[PET-OMat-S (machine-learned potential)] VN in P63/mmc, no. 194, (0001) in-plane biaxial strain of -2%: mean atomic volume = 8.5 Å3/atom; vs experiment: unstrained VN (Fm-3m): volume = 8.77 Å³/atom (diffraction)
[PBE+D3(BJ)] In2NP in P-6m2, no. 187: mean atomic volume = 24.3 Å3/atom
[PBE] Zn2Ta in Fd-3m, no. 227: lowest zone-centre optic mode frequency (negative when imaginary) = 91.51 cm^-1
[MACE-MPA-0 (machine-learned potential)] CoRu2Mo in P-6m2, no. 187: G_VRH = 106.2 GPa, VRH Young's modulus = 283.6 GPa, stiffness matrix element C11 = 427.5 GPa, stiffness matrix element C12 = 216.1 GPa, stiffness matrix element C13 = 199.5 GPa, stiffness matrix element C33 = 495.2 GPa
[LDA] ReNbS2Se2 in P3m1, no. 156 (remark: doubtful: it includes the strain energy of another functional's geometry): E_form = -0.69 eV atom⁻¹
[PBEsol] D022 NbAl3 in I4/mmm, +1.5% biaxial strain in the (001) plane: strain component in the direction normal to (001) = -0.539 %
[PBE] Mg2BeZnTe4 in R3m: mean atomic volume = 30.2 Å3/atom
[PBEsol] PtTiS2Se2, two-dimensional structure (remark: doubtful): electron affinity (EA) = 4.70 eV
[HSE06@PBE] ordered Mg0.5Zn0.5Se in P3m1, no. 156, uniaxially strained by +1.5% along [11-20]: calculated lowest direct bandgap = 2.426 eV
[LDA] ordered Cd0.5Zn0.5S in P3m1, no. 156, -4.5% (0001) biaxial strain, out-of-plane dimension fixed: strain energy = 48.17 meV/atom, average in-plane stress (σxx + σyy)/2 (tensile > 0) = -8.711 GPa
[WC] NbTe2, sheet, on the lattice of VTe2: calculated VBM–CBM gap = 0.00 eV
[WC] Sn4Cu3Au in P2/m, no. 10: DOS within ~0.2 eV of EF = 0.319 states/eV per atom
[PET-OMat-S (machine-learned potential)] Re8Ti2ZrHf in P3m1, no. 156: E_form = -0.31 eV atom⁻¹
[PET-MAD-S 1.6 (machine-learned potential)] zinc-blende GaAs in F-43m, +1.2% biaxial strain in the (110) plane: strain energy = 2.727 meV/atom, average in-plane stress (σxx + σyy)/2 (tensile > 0) = 1.597 GPa
[PBEsol] Cr2CaBaO6 in P4/mmm, no. 123, (001) in-plane biaxial strain of -3% (remark: not the ground state): lattice parameter a = 3.713 Å, cell length c = 7.822 Å, density = 5.810 g/cm³, average nearest-neighbour interatomic distance = 2.030 Å, shortest Ca–X distance (X in the first shell) = 2.625 Å, distance from calcium to the furthest atom in its first coordination sphere = 2.626 Å
[AM05] Hg2Li3SbO6 in C2/m, no. 12: reciprocal of the direction-averaged inverse hole effective mass = 1.259 m_0
[PBE] CuAu-ordered GaP0.5As0.5, (001) in-plane biaxial strain of -0.5%: mean atomic volume = 22.1 Å3/atom
[SevenNet-0 (machine-learned potential)] Mo2Nb2CN3 in P2/m, no. 10, uniaxially strained by +2% along [010]: strain energy = 2.302 meV/atom, axial stress under uniaxial loading (tensile positive) = 3.390 GPa
[PBE] NaCl-type SrTe, uniaxially strained by +2.4% along [001]: strain energy = 4.333 meV/atom, axial stress under uniaxial loading (tensile positive) = 1.490 GPa
[r2SCAN] SiGeP2O in P21, no. 4, +1.5% (010) biaxial strain, out-of-plane dimension fixed: effective mass of electrons = 0.46 m_0
[LDA] SbB3N4 in Pmm2, no. 25, with the lattice vectors of AlB3N4: DOS within ~0.2 eV of EF = 0.342 states/eV per atom
[PW91] Sr3PbF8 in C2/m, no. 12 (remark: doubtful): reciprocal of the direction-averaged inverse hole effective mass = 5.002 m_0
[PBEsol] Bi2TaNbO8 in Pm, +3% uniaxial strain along [100], other dimensions held: strain energy = 1.801 meV/atom, axial stress under uniaxial loading (tensile positive) = 1.699 GPa
[RPBE] AlIn2ScO6 in R3, no. 146, uniaxially strained by +1% along [0001]: effective mass of electrons = 0.34 m_0
[r2SCAN] spinel MoNa2O4: lattice parameter a = 9.067 Å, density = 3.670 g/cm³, average nearest-neighbour interatomic distance = 1.947 Å, shortest Na–X distance (X in the first shell) = 2.381 Å, distance from sodium to the furthest atom in its first coordination sphere = 2.381 Å; vs experiment: a = 9.108 Å (298 K), density = 3.6 g/cm³ (cubic, H1_1 type)
[r2SCAN] YInN2 in Cm: effective mass of electrons = 0.20 m_0
[PBE] Pb5SSe4 in Immm, +2.4% uniaxial strain along [001]: mean atomic volume = 29.7 Å3/atom
[HSE06@PBE] Na3Li3CdBr8 in C2/m, +1.5% biaxial strain in the (100) plane: calculated lowest direct bandgap = 4.481 eV
[PBE+D3(BJ)] WMo2ReS8 in P3m1, +1.5% shear strain between [1-100] and [11-20]: DOS within ~0.4 eV of EF = 0.257 states/eV per atom, strain energy = 0.956 meV/atom, shear stress = 1.178 GPa
[HSE03] BiAgCs2Br6 in P4/mmm, no. 123, uniaxially strained by +1.5% along [100]: calculated VBM–CBM gap = 0.00 eV; vs experiment: unstrained BiAgCs2Br6 (Fm-3m): band gap = 2.3 eV (indirect)
[LAK] V2Se5 in Pmmn: DOS within ~0.4 eV of EF = 0.503 states/eV per atom, spin polarization near the Fermi level = 53.56 %, largest local magnetic moment (spin contribution) = 1.339 μB
[MACE-MPA-0 (machine-learned potential)] ZnLu2S4 in Fd-3m, no. 227: mean atomic volume = 22.7 Å3/atom